DFT results

Crystal & Symmetry & Case & experiment & Theory & Remark & Highest zone-center phonon [cm⁻¹] \\
\hline
ScCu$_2$Ga intermetallic & No. 123 & - & - & DFT (PBEsol) & without LO-TO splitting & 244 \\
ordered In$_{2.5}$Ga$_{0.5}$S$_4$ & No. 82 & at 6 GPa & - & r2SCAN meta-GGA & without LO-TO splitting & 327 \\
fluorite-type PtSn$_2$ & No. 225 & - & - & HSE12s+SOC & without LO-TO splitting & 148 \\
Pd$_3$In intermetallic & No. 221 & - & - & HSE06 hybrid DFT & without LO-TO splitting & 193 \\
dehydroxylated pyrophyllite (Al$_2$Si$_4$O$_{11}$) & No. 2 & +2.25% biaxial strain in the (001) plane, other dimensions held & - & SevenNet-0+D3(BJ) (machine-learned potential) & without LO-TO splitting & 1049 \\
TiWRu$_2$ intermetallic & No. 63 & - & - & PET-OMat-S (machine-learned potential) & without LO-TO splitting & 277 \\
C$_2$HgN$_2$S$_2$ & No. 12 & at 0.5 GPa & C2HgN2S2 (C2/m) at ambient pressure: highest zone-centre phonon 2112 cm⁻¹ (Raman spectroscopy) & HSE06+D3 & without LO-TO splitting & 2234 \\
Cd2SeTe & P3m1 & - & - & Stillinger-Weber (force field) & without LO-TO splitting & 246 \\